Simulation summary

## NaZnP (space group P4/nmm)
revPBE results
calculated Eg: 1.02 eV

## ordered GeSe0.75S0.25 (space group Pc, #7)
PBE0@PBE results
calculated Eg: 1.91 eV
experimental value: GeSe0.75S0.25 (alloy, Pnma): band gap 1.27 eV (nanostructure, diffuse reflectance)

## Ta2HfMgO8 (space group C2, #5), under uniaxial strain of +1% in the [001] direction
HSE06@PBE results
calculated Eg: 5.71 eV

## ordered LiTa0.5Nb0.5O3 (space group I4mm, #107), +0.75% equibiaxial strain in (001)
GW (G0W0@PBE) results
calculated Eg: 3.46 eV

## CuPt-ordered In0.5Al0.5P (space group R3m, #160)
GLLB-SC results
calculated Eg: 2.43 eV
experimental value: In0.5Al0.5P (alloy, F-43m): smallest direct gap 2.69 eV (film, 5 K)

## CaMn2S3 (space group P-3m1)
DFT-LDA results
calculated Eg: 0.00 eV

## ordered SnPtS3.5Se0.5 (space group P3m1, #156), -2.25% equibiaxial strain in (0001)
HSE06@PBE results
remark: doubtful: the step to a band edge, which was taken from another method's bands, may not hold here
calculated Eg: 1.21 eV

## Pd2PtCoSi4 (space group Pm, #6), +2% [010] uniaxial strain, lateral dimensions fixed
DFT-LDA results
calculated Eg: 0.00 eV

## Ag2Ba2CSe (space group P-6m2, #187)
LAK results
calculated Eg: 0.00 eV

## W2CsP2 (space group I4/mmm, #139)
SCAN results
calculated Eg: 0.00 eV

## AlGaIn4P6 (space group Cm, #8)
HSE06@PBE results
calculated Eg: 1.78 eV

## silver(II) fluoride, nanosheet
r²SCAN results
calculated Eg: 0.00 eV